Simulation summary

## hexagonal CW, with the lattice vectors of WN
GGA-PBE results
frequency of the lowest Γ-point optical mode (negative values denote imaginary frequencies): 547.5 cm^-1

## ordered Sn₀.₂₅Si₀.₇₅ (R3m)
GGA-PBEsol results
frequency of the lowest Γ-point optical mode (negative values denote imaginary frequencies): 73.16 cm^-1

## Al₂HfO₆Sr (I-42m)
SevenNet-0 (machine-learned potential) results
frequency of the lowest Γ-point optical mode (negative values denote imaginary frequencies): -220.1 cm^-1

## cristobalite-type BO₄P, -1% uniaxial deformation along [110]
GGA-PBE results
frequency of the lowest Γ-point optical mode (negative values denote imaginary frequencies): 218.9 cm^-1
one-third of the trace of the high-frequency dielectric tensor: 2.601
static refractive index n(0) averaged over directions: 1.613
observed: unstrained BO4P (high-cristobalite type, I-4): refractive index 1.597 (at 589 nm, mean index); unstrained BO4P (tetragonal I-4): electronic permittivity 2.7 (single crystal, in the basal plane, 300 K, FTIR reflectivity)

## Li3As (Fm-3m)
PET-OMat-S (machine-learned potential) results
frequency of the lowest Γ-point optical mode (negative values denote imaginary frequencies): 174.7 cm^-1

## LiInTe2 (P3m1)
PW91 results
frequency of the lowest Γ-point optical mode (negative values denote imaginary frequencies): 28.74 cm^-1

## TaW (Cmmm), +2.4% (001) biaxial strain
PET-OMat-S (machine-learned potential) results
frequency of the lowest Γ-point optical mode (negative values denote imaginary frequencies): 136.5 cm^-1

## ordered InP₀.₅As₀.₅ (P-4m2), +0.75% (001) biaxial strain
GFN1-xTB (tight binding) results
frequency of the lowest Γ-point optical mode (negative values denote imaginary frequencies): 35.08 cm^-1

## AlGa₃In₄N₈ (Pm)
MACE-MPA-0 (machine-learned potential) results
frequency of the lowest Γ-point optical mode (negative values denote imaginary frequencies): 66.56 cm^-1

## AlAs₂In₃Sb₂ (C2)
PET-OMAD-S (machine-learned potential) results
frequency of the lowest Γ-point optical mode (negative values denote imaginary frequencies): 45.02 cm^-1

## InGa3Se2S2 (P3m1)
MACE-MPA-0+D3(BJ) (machine-learned potential) results
frequency of the lowest Γ-point optical mode (negative values denote imaginary frequencies): 26.33 cm^-1

## wurtzite AlN (P63mc), -0.8% biaxial strain in the (0001) plane
MEAM (force field) results
frequency of the lowest Γ-point optical mode (negative values denote imaginary frequencies): 185.3 cm^-1

## ClF₂K (R-3m)
PET-MAD-S 1.6 (machine-learned potential) results
frequency of the lowest Γ-point optical mode (negative values denote imaginary frequencies): 101.1 cm^-1

## BBaF₂InO₃ (P-62c)
SevenNet-0 (machine-learned potential) results
frequency of the lowest Γ-point optical mode (negative values denote imaginary frequencies): 55.15 cm^-1

## Co₂NiPt (C2/m)
EAM (force field) results
frequency of the lowest Γ-point optical mode (negative values denote imaginary frequencies): 105.0 cm^-1

## O₆Sr₂TiZr (Amm2)
MACE-MPA-0 (machine-learned potential) results
frequency of the lowest Γ-point optical mode (negative values denote imaginary frequencies): 62.34 cm^-1